First-principles data

PBE+D3(BJ) gives CsNaTe (P4/nmm) an average high-frequency dielectric constant of 4.399 and a static refractive index n(0) averaged over directions of 2.098.
DFT-PBEsol predicts that anatase-type SnO2 has an average high-frequency dielectric constant of 4.183 and a static refractive index n(0) averaged over directions of 2.045. As measured, SnO2 (P42/mnm) has an electronic permittivity of 4.05 (average over crystal directions). As measured, SnO2 (rutile, P42/mnm) has a refractive index of 1.9968 (tetragonal).
DFT-PBEsol gives NaAgCl2 (Pmmn) (2 + 2 superlattice) an average high-frequency dielectric constant of 3.708 and a static refractive index n(0) averaged over directions of 1.926.
DFT-PBEsol predicts that BiLaTe2F2 (P3m1) (superlattice with a 1 + 1 repeat) (remark: doubtful) has an average high-frequency dielectric constant of 8.485 and a static refractive index n(0) averaged over directions of 2.913.
DFT-PBE predicts that Al2SbAs (P-4m2) (1 + 1 superlattice) (remark: doubtful) has an average high-frequency dielectric constant of 11.51.
DFT-PBEsol predicts that anatase TiO2 (I41/amd) has an average high-frequency dielectric constant of 6.716, a static refractive index n(0) averaged over directions of 2.591 and a Δn (ne − no) of -0.113. When it is measured, the electronic permittivity is 6.25 (anatase, at 600 nm), the refractive index is 2.55 (anatase, visible) and the size of the birefringence is 0.073 (anatase, at 589 nm, uniaxial negative).
DFT (r2SCAN) gives rock-salt AgCl (Fm-3m) an average high-frequency dielectric constant of 4.690, a static refractive index n(0) averaged over directions of 2.166 and a Δn (ne − no) of 0.000. Experimentally, it has an electronic permittivity of 4 (table mostly at 300 K) and a refractive index of 2.071 (cubic, 293 K).
DFT-PBE predicts that YLaO3 (P3m1) (superlattice with a 1 + 1 repeat) has an average high-frequency dielectric constant of 4.607.
DFT-PBE predicts that PbHgCs2F6 (P4/mmm) (superlattice with a 1 + 1 repeat) has an average high-frequency dielectric constant of 3.084 and a static refractive index n(0) averaged over directions of 1.756.
DFT-PBEsol gives wurtzite AlN (P63mc) an average high-frequency dielectric constant of 4.563, a static refractive index n(0) averaged over directions of 2.136 and a Δn (ne − no) of 0.054. As measured, it has an electronic permittivity of 4.6 and a refractive index of 2.2.
DFT (LDA) gives ordered GeS0.5Te0.25Se0.25 (Pm) (superlattice with a 1 + 1 repeat) (remark: doubtful) an average high-frequency dielectric constant of 16.74 and a static refractive index n(0) averaged over directions of 4.092.
DFT-PBEsol predicts that OsAsP (P2/m) (superlattice with a 1 + 1 repeat) (remark: doubtful) has an average high-frequency dielectric constant of 19.08 and a static refractive index n(0) averaged over directions of 4.368.
PBE+D3 gives InAlPBr (Pm) (superlattice with a 2 + 2 repeat) an average high-frequency dielectric constant of 11.04.
PBE+D3(BJ) predicts that WS2 (P63/mmc) has an average high-frequency dielectric constant of 11.61 and a static refractive index n(0) averaged over directions of 3.407. As measured, it has a refractive index of 2.44 (layered, uniaxial, at 1550 nm, along c, spectroscopic ellipsometry). As measured, WS2 (3R, R3m) has an electronic permittivity of 19 (in the basal plane, 298 K, derived from reflectance at 0.83 um).
DFT-PBE predicts that Ba2F2IBr (P2_1/m) (superlattice with a 2 + 2 repeat) has an average high-frequency dielectric constant of 3.420 and a static refractive index n(0) averaged over directions of 1.849.